Calculated properties

tetragonal RhRuGe₃ (P4̄c2, #116) by DFT (r2SCAN) -> mean atomic volume 16 Å³/atom
Mg2InPN4 (I-42m) by r2SCAN+rVV10 -> mean atomic volume 12 Å³/atom
trigonal V₈Li₆NaB₁₈F₂ (P3m1, #156) by DFT (r2SCAN) -> mean atomic volume 10 Å³/atom
hexagonal Mo₃Hf₂N₆ (P6₃/mcm, #193) by DFT (r2SCAN) -> mean atomic volume 11 Å³/atom
orthorhombic Ga₁₀ZnPdTi₄ (Immm, #71) by DFT (r2SCAN) -> mean atomic volume 15 Å³/atom
orthorhombic IrRu₃Pt₂Cu₂O₁₆ (Imm2, #44) by DFT (r2SCAN) -> mean atomic volume 10 Å³/atom
tetragonal Pt₇Ni₂ (I4/mmm, #139) by DFT (r2SCAN) -> mean atomic volume 14 Å³/atom
monoclinic ZrCoO₄ (P2/c, #13) by DFT (r2SCAN) -> mean atomic volume 10 Å³/atom
CuAu-ordered InAgSe₂ by r2SCAN+rVV10 -> mean atomic volume 28 Å³/atom; vs experiment: InAgSe2 (I-42d): volume = 27.00 Å³/atom (diffraction)
Sc5Ge2S3 (C2/m) by DFT (r2SCAN) -> mean atomic volume 19 Å³/atom
rhombohedral Fe₁₂Na₁₂Te₇SeO₄₈ (R3̄, #148) by r2SCAN+rVV10 -> mean atomic volume 12 Å³/atom
trigonal Cu₅C₃N (P3m1, #156) by r2SCAN+rVV10 -> mean atomic volume 9 Å³/atom
monoclinic Ga₂Hg₃S₆ (C2, #5), spin-unpolarized by DFT (r2SCAN) -> mean atomic volume 24 Å³/atom
Mo3Fe3GeP2 (P-62m) by DFT (r2SCAN) -> mean atomic volume 13 Å³/atom
rhombohedral BiAlB₂O₆ (R3̄, #148) by DFT (r2SCAN) -> mean atomic volume 10 Å³/atom
orthorhombic InPdTe₄ (Cmcm, #63) by r2SCAN+rVV10 -> mean atomic volume 29 Å³/atom
YSiO (Cmcm) by DFT (PBEsol) -> mean atomic volume 17 Å³/atom
Ni10Ge2BTe3 (Amm2) by DFT (r2SCAN) -> mean atomic volume 16 Å³/atom
orthorhombic ZrInCuS₃ (Cmcm, #63) by DFT (r2SCAN) -> mean atomic volume 21 Å³/atom
LiCuSi2B12 (Pc) by DFT (r2SCAN) -> mean atomic volume 9 Å³/atom
tetragonal ZnSbAsO₆ (P4₂nm, #102) by r2SCAN+rVV10 -> mean atomic volume 10 Å³/atom
monoclinic Co₄SiP₃ (Pm, #6) by DFT (r2SCAN) -> mean atomic volume 11 Å³/atom
monoclinic Sc₉CsTe₁₂ (Cm, #8) by r2SCAN+rVV10 -> mean atomic volume 33 Å³/atom
MoO3 (Pc) by r2SCAN+U -> mean atomic volume 15 Å³/atom; vs experiment: MoO3 (Pnma): volume = 12.69 Å³/atom (diffraction)
trigonal Nb₃₀CsC₁₅O₆ (P3̄1m, #162) by DFT (r2SCAN) -> mean atomic volume 15 Å³/atom
fergusonite NbLaO₄ by DFT (r2SCAN) -> mean atomic volume 14 Å³/atom; vs experiment: volume = 13.95 Å³/atom (diffraction)
monoclinic Cs₂TeSe₄ (C2, #5) by r2SCAN+rVV10 -> mean atomic volume 39 Å³/atom
KCa23Zr3TaO32 (Amm2) by r2SCAN0 -> mean atomic volume 14 Å³/atom
trigonal Ti₉CsSb₆Te₆ (P3̄1m, #162) by r2SCAN+rVV10 -> mean atomic volume 29 Å³/atom
SrLa3Cr2Ru2O12 (P1) by DFT (r2SCAN) -> mean atomic volume 12 Å³/atom
monoclinic MoTl₆KP₈O₁₆F₁₆ (C2/m, #12) by r2SCAN+rVV10 -> mean atomic volume 16 Å³/atom
tetragonal In₃Sc₅Sr₂O₂ (I4/mmm, #139) by DFT (r2SCAN) -> mean atomic volume 22 Å³/atom